First-principles data

r²SCAN run on Al3Ga4TlSr3Ge16 (space group P-43n) finished: average volume per atom = 23.1 Å³/atom
r2SCAN+rVV10 run on MgBr2·6H2O (space group C2/m), (111) surface (remark: perhaps lowered by a distortion) finished: surface formation energy = 0.18 J/m²
HSE run on CdTiSnSe4Br2 (space group P3m1) finished: theoretical smallest direct gap = 1.00 eV
r²SCAN run on RuO2H (space group P21/c) finished: shear modulus = 96 GPa, tensile modulus = 249 GPa
HSE run on Zr7Hf11N24 (space group Amm2) finished: theoretical band gap = 0.74 eV
r²SCAN run on AgLaCaSe3(1 0 1) slab (space group Pnma) finished: surface formation energy = 0.51 J/m²
r²SCAN run on Bi10Ba8O27(01-12) slab (space group R-3) (remark: perhaps lowered by a distortion) finished: surface formation energy = 0.44 J/m²
G₀W₀@r2SCAN run on Zr2Sc3 (space group Cmcm), start: r²SCAN finished: G0W0 electron lifetime at 2 eV = 3.7 fs, electron IMFP at 2 eV (G0W0) = 0.7 nm, G0W0 quasiparticle lifetime of holes 2 eV below the Fermi level = 1.7 fs, inelastic mean free path (IMFP) of 2 eV holes from G₀W₀ = 0.5 nm, electron IMFP at 5 eV (G0W0) = 0.2 nm
r²SCAN run on V4P3N (space group P63/mmc) finished: bulk modulus B0 = 177 GPa
linear response in r2SCAN run on ZrTi3N3 (space group Cm), spin-orbit: if heavy finished: r2SCAN e-ph coupling parameter λ (incl. SOC correction, if any) = 0.46
HSE06 with spin-orbit coupling where it matters, averaged at 300 K run on MgZn2P2 (space group P-3m1) finished: direction-averaged hole mass from HSE06 = 0.81 m0
r²SCAN run on NbMg2B6 (space group P6/mmm) finished: net spin moment = 0.00 Bohr magnetons per atom
Boltzmann transport with scattering in proportion to the density of states (r2SCAN's bands fitted to HSE06's, with spin-orbit coupling) run on Li3ScTi4Co2Ni3Ge5 (space group P1) finished: n-type Seebeck coefficient S (n = 10²¹ cm⁻³, T = 600 K, τ⁻¹ ∝ DOS) = -84 uV/K, p-type Seebeck coefficient S (p = 10²¹ cm⁻³, T = 600 K, τ⁻¹ ∝ DOS) = 120 uV/K
GGA-PBEsol run on In3SeS3 (space group R3m) finished: shear modulus = 17 GPa, tensile modulus = 43 GPa
r2SCAN+U run on V3(BO3)2 (space group Pnnm), temperature: 300 finished: 4-phonon to total scattering rate ratio τ_4ph⁻¹/τ_tot⁻¹ for heat-carrying modes (phonon BTE, r2SCAN+U, 300 K) = 5.1 %, mean free path at which the normalized cumulative κph reaches 0.5 at room temperature in r²SCAN+U BTE calculations = 69.0 nm
a learned potential, harmonic, on a structure that the potential relaxed and DFT didn't run on ordered K0.25Na2.75AlF6 (space group R3) finished: wavenumber of the lowest-lying q = 0 optical phonon computed with an ML potential (negative for an unstable mode) = 67 1/cm, ω_max(Γ) (MLIP, no LO-TO splitting) = 643 1/cm, lowest phonon frequency at cell-doubling wavevectors from a machine-learning potential (negative if imaginary) = 48 1/cm, MLIP maximum phonon frequency = 688 1/cm, mean phonon frequency ⟨ω⟩ (MLIP) = 289 1/cm, ω_upper/ω_lower of the lowest phonon gap (MLIP, 1 if none) = 1.05
r²SCAN run on MgGeP2 (space group P-4m2) finished: average volume per atom = 22.0 Å³/atom
r²SCAN run on ordered KGa0.5Al0.5Sn2 (space group Cc) finished: shear modulus = 30 GPa, tensile modulus = 71 GPa
r²SCAN run on Ti3BeB5 (space group Cmcm) finished: bulk modulus B0 = 234 GPa
r²SCAN run on ZrN2 (space group I4/mcm) finished: net spin moment = 0.00 Bohr magnetons per atom
r²SCAN run on TcWTa2 (space group Fm-3m) finished: bulk modulus B0 = 266 GPa
ensemble Monte Carlo (on r2SCAN's valleys corrected by HSE06) run on gallium selenide (GaSe) (space group Pnnm), bands: hse06, direction: fastest, kelvin: 300, field: 100, length: 50 (remark: with couplings borrowed from higher states) finished: longitudinal electron mobility (∥ E, Monte Carlo) = 190 cm2/V·s
r²SCAN run on Al2O3 (space group Cmc21), temperature: 300 finished: phonon thermal conductivity κph in the direction where it is highest, from the Boltzmann equation with r2SCAN at room temperature = 36.61 W m⁻¹ K⁻¹, isotopically pure average lattice thermal conductivity at room temperature (r2SCAN, BTE) = 31.29 W m⁻¹ K⁻¹, four-phonon contribution to the total scattering rate of heat-carrying phonons at room temperature (BTE, r2SCAN) = 13.0 %, κ-weighted median phonon MFP (r2SCAN, BTE, 300 K) = 74.4 nm, aa component of the lattice thermal conductivity tensor at room temperature (BTE with r2SCAN force constants) = 24.03 W m⁻¹ K⁻¹, κL along b at room temperature (r2SCAN, phonon BTE) = 33.08 W m⁻¹ K⁻¹ [measured: Al2O3 (corundum, R-3c): thermal conductivity 0.3 W/(cm K) (in the basal plane, 298 K)]
HSE run on tolovkite (IrSbS) finished: average volume per atom = 18.3 Å³/atom [measured: IrSbS (Pca21): volume 18.23 Å³/atom (diffraction)]